First-principles data

compound & symmetry & case & theory & remark & ω$_{max}$(Γ) [cm-1] & expt. \\
\hline
GaAlPSb & P3m1 & - & PBE & without LO-TO splitting & 363 & - \\
wurtzite magnesium telluride & P6$_{3}$mc & under an applied pressure of 3 GPa & PBE & without LO-TO splitting & 278 & - \\
tribarium tungstate & R$\bar{3}$ & - & PET-MAD-S 1.6+D3(BJ) (machine-learned potential) & without LO-TO splitting & 790 & - \\
NaMgAs & P4/nmm & under an applied pressure of 2 GPa & PBEsol & without LO-TO splitting & 324 & - \\
trigonal tellurium & P3$_{1}$21 & - & PET-MAD-S 1.6+D3(BJ) (machine-learned potential) & without LO-TO splitting & 136 & highest zone-centre phonon 140 cm⁻¹ (trigonal, 300 K, Raman scattering) \\
ZrMoN2 & P-3m1 & - & SevenNet-l3i5 (machine-learned potential) & without LO-TO splitting & 408 & - \\
anatase titania & - & (100) biaxial strain, ε$_{∥}$ = -3%, ε$_{⊥}$ = 0 & Buckingham (force field) & without LO-TO splitting & 985 & unstrained TiO2 (anatase, I41/amd): highest zone-centre phonon 639 cm⁻¹ (powder, Raman) \\
K$_{2}$CdSe$_{2}$O$_{6}$ & R$\bar{3}$m & under biaxial strain of +0.5% in the (0001) plane & PBE & without LO-TO splitting & 771 & - \\